r2SCAN+U run on F6FeLi2 (space group C2/m, monoclinic) finished: volume = 10 Å3/atom
r2SCAN run on I2MgO7 (space group C2, monoclinic) finished: volume = 14 Å3/atom
r2SCAN+rVV10 run on C8CaNa (space group Cmmm, orthorhombic) finished: volume = 10 Å3/atom
r2SCAN run on cubic perovskite sodium magnesium fluoride finished: D_calc = 2.95 g cm⁻³, formation energy ΔE_cp relative to the most competing phases = 50 meV per atom, cohesive energy (E_coh) = 4.55 eV/atom; vs lab value: NaMgF3 (neighborite, Pnma): density 3.058 g/cm³ (X-ray density)
HSE06 run on rhombohedral chromium(III) bromide finished: calculated lowest direct bandgap = 3.13 eV; vs lab value: optical gap 1.68 eV (4.2 K, optical absorption)
r2SCAN+D4 run on germanium monotelluride (GeTe) (space group Pnma, orthorhombic) finished: D_calc = 5.79 g cm⁻³, formation energy ΔE_cp relative to the most competing phases = 47 meV per atom; vs lab value: GeTe (rhombohedral, low-temperature, R3m): density 6.2 g/cm³ (experimental density)
r2SCAN+rVV10 run on F6SnSr (space group R-3, rhombohedral) finished: ΔE_f = -3.3 eV/atom
r2SCAN+rVV10 run on Ba2P7Te (space group C2/m, monoclinic) finished: D_calc = 3.79 g cm⁻³, formation energy ΔE_cp relative to the most competing phases = 78 meV per atom, cohesive energy (E_coh) = 3.89 eV/atom
r2SCAN+rVV10 run on CoPRu (space group P4/nmm, tetragonal) finished: ΔE_f = -0.3 eV/atom
r2SCAN+rVV10 run on Br4CuY (space group I4_1/a, tetragonal) finished: net spin moment = 0.0 μB per atom
r2SCAN+rVV10 run on KAgO2 (space group Pmmm) finished: volume = 15 Å3/atom
r2SCAN run on CaPtZn (space group Pnma, orthorhombic) finished: D_calc = 8.47 g cm⁻³, formation energy ΔE_cp relative to the most competing phases = -31 meV per atom, cohesive energy (E_coh) = 3.94 eV/atom, total density of states (TDOS) at E_F = 0.33 per eV per atom
r2SCAN+rVV10 run on Bi4I3Ir (space group C2/m, monoclinic) finished: net spin moment = 0.0 μB per atom
r2SCAN run on CoFeSi (space group Pnma, orthorhombic) finished: ΔE_f = -0.3 eV/atom
r2SCAN+rVV10 run on CoCuTe4 (space group P2_1/c, monoclinic) finished: first-step gravimetric O2 capacity = 3.4 %
r2SCAN run on CuNiS2 (space group P42/mmc) finished: net spin moment = 0.0 μB per atom